First-principles data

Task: estimate the rVV10 result for VPtSe2Te2 (#8) (spins parallel).
Answer: cell volume per atom 24.2 A^3/atom

Task: estimate the SevenNet-0 (machine-learned potential) result for PtHgF6 (#148) (+1.6% uniaxial strain along [0001]).
Answer: cell volume per atom 15.0 A^3/atom

Q: What does MS1 give for InGeP (#160)?
A: The cell volume per atom is 22.9 A^3/atom.

Task: estimate the B1WC result for Ca4BiSe2Cl (I4/mmm).
Answer: cell volume per atom 27.3 A^3/atom

Task: estimate the rSCAN result for zinc selenide (#225) (at 4 GPa).
Answer: cell volume per atom 18.0 A^3/atom
In experiments on ZnSe (F-43m) at ambient pressure, the volume is 22.76 Å³/atom (diffraction).

Task: estimate the LDA result for LiCuAg2Cl4 (#25).
Answer: cell volume per atom 21.3 A^3/atom

Q: What does PBEsol give for Y3GaO6 (#146)?
A: The cell volume per atom is 12.9 A^3/atom.

Task: estimate the MACE-MPA-0 (machine-learned potential) result for La2OsRu2Ni (#12).
Answer: cell volume per atom 18.6 A^3/atom